Simulation summary

| Formula | Symmetry | Case | Theory | Remark | Result | observed |
|---|---|---|---|---|---|---|
| YScIn2N4 | C2/m | -2.4% biaxial strain in the (001) plane | r2SCAN | - | cell volume per atom 12 Å³/atom | - |
| AsNO | Cc | - | r2SCAN | - | static relative permittivity 7 | - |
| L12 HfPt3 | - | - | SCAN | - | density of electronic states g(E) within roughly 0.2 eV on either side of the Fermi level 0.053 states/eV per atom | - |
| K2PtS2 | Cmc21 | - | PBEsol | - | lowest optical phonon frequency at Γ (imaginary shown as negative) 21.31 cm^-1; mean high-frequency relative permittivity 5.418; static refractive index n(0) averaged over directions 2.328 | - |
| In5Ga2As7 | R3m | - | PBEsol | - | cell volume per atom 27 Å³/atom | - |
| ZrSi (zirconium monosilicide) | F-43m | - | LAK | - | calculated E_gap 0.4 eV | ZrSi (B27, Pnma): band gap = 0 eV (metallic, no gap) |
| Na2TiF6 (sodium fluorotitanate) | P-62m | - | HSE03 | - | calculated minimum direct band gap 5.769 eV | - |
| SrNbNO2 | P4mm | - | PBEsol | - | formation enthalpy -2.4 eV/atom | - |
| TiHfGa6 | P4/mmm | - | PBEsol+DMFT | - | highest long-lived on-site d-electron moment in the paramagnetic (PM) phase 0.166 Bohr magnetons; maximum equal-time d-shell moment 1.638 Bohr magnetons; quasi-particle mass in units of the bare band mass 1.089 | - |
| ordered In0.5Ga0.5Te | P4/mmm | at a pressure of 6 GPa | r2SCAN+rVV10 | - | density of electronic states g(E) within roughly 0.2 eV on either side of the Fermi level 0.401 states/eV per atom | - |
| Ga2S3 | C2/m | - | HLE17 | - | calculated E_gap 1.7 eV | Ga2S3 (Cc): band gap = 2.8 eV |
| TlCdFBr2 | P2_1/m | - | HSE06 | - | calculated E_gap 4.2 eV | - |
| NaGeSb | P6_3mc | -1% (0001) biaxial strain | optB88-vdW | - | calculated E_gap 0.0 eV | - |
| Mg4CuGa | I422 | - | PET-MAD-S 1.6 (machine-learned potential) | - | C44 34.58 GPa; ν (Hill average) 0.285 | - |
| NaK2I3 | P-3m1 | - | r2SCAN | - | cell volume per atom 41 Å³/atom | - |
| Rb3BAs2 | C2/c | at a pressure of 1.5 GPa | MS0 | - | cell volume per atom 33 Å³/atom | Rb3BAs2 (C2/c) at ambient pressure: volume = 34.62 Å³/atom (diffraction) |
| NiAgCu3 | Imm2 | -3% (001) biaxial strain | r2SCAN | - | calculated E_gap 0.0 eV | - |
| Ga4AsBi3 | R3m | - | LDA | - | density of electronic states g(E) within roughly 0.2 eV on either side of the Fermi level 0.103 states/eV per atom | - |
| Ca2AgIn | P4/mmm | - | OFR2 | - | formation enthalpy -0.4 eV/atom | - |
| AgGaP2Se5S | P1 | - | HSE06+D3(BJ) | - | hole conductivity effective mass (directional harmonic mean) 0.591 m₀; Voigt–Reuss–Hill shear modulus 19.95 GPa; E_VRH 50.61 GPa; highest Γ-point phonon frequency of the simulation cell 553.3 cm^-1; AgGaP2S6–AgGaP2Se6 mixing energy (C2 endmembers as reference) 1.777 meV/atom; ν (Hill average) 0.269 | - |
| SbTlF6 | R-3 | - | HSE06 | - | formation enthalpy -2.4 eV/atom | - |
| Ta2Ti2CN | Imm2 | - | PET-OMat-S (machine-learned potential) | - | bulk modulus B0 176 GPa | - |
| ordered FrKBr1.5Cl0.5 | Pm | - | HSE06 | - | formation enthalpy -1.9 eV/atom | - |
| SrLaPd2Sb2 | P-3m1 | - | WC | - | density of electronic states g(E) within roughly 0.2 eV on either side of the Fermi level 0.364 states/eV per atom | - |
| SrC2-II | C2/c | - | LDA | - | calculated minimum direct band gap 2.370 eV | - |
| ordered AlSeCl0.5Br0.5 | Cm | same cell size and shape as Al2Te2ClBr | HSE06+D3 | - | average nearest-neighbor distance ⟨dNN⟩ 2.257 Å; ⟨dNN⟩ (Se site, 3-fold coordination) 2.463 Å | - |
| ordered CdSe0.125Te0.875 | P-4m2 | - | PBEsol | doubtful | average κL at 300 K 4.513 W/m·K; κL perpendicular to c at 300 K 4.500 W/m·K; lattice contribution to the c-axis thermal conductivity at 300 K 4.538 W/m·K; direction-averaged lattice contribution to the thermal conductivity at 300 K with every element isotopically pure 4.566 W/m·K | - |
| ordered Hg0.6Zn0.4S0.2Te0.8 | Cm | - | PET-MAD-S 1.6 (machine-learned potential) | - | formation enthalpy -0.4 eV/atom | - |
| Al7P2As3Sb2 | R3m | - | HSE06 | - | calculated minimum direct band gap 1.331 eV | - |
| ordered Cs0.5K0.25Rb0.25AuSe | Imm2 | +1% axial strain in the [100] direction | r2SCAN | - | unit cell dimension a 7.064 Å; length of lattice vector b 13.75 Å; unit cell dimension c 8.608 Å; volumetric mass density 5.933 g/cc; average nearest-neighbor distance ⟨dNN⟩ 2.799 Å; minimum first-shell distance around Se 2.432 Å | - |
| rock-salt NaBr | Fm-3m | -2% uniaxial strain along [110] | LDA+SOC | - | calculated E_gap 3.7 eV | unstrained NaBr (NaCl structure, Fm-3m): band gap = 7.5 eV |
| VMoN | P4/nmm | - | HISS | - | density of electronic states g(E) within roughly 0.2 eV on either side of the Fermi level 0.341 states/eV per atom | - |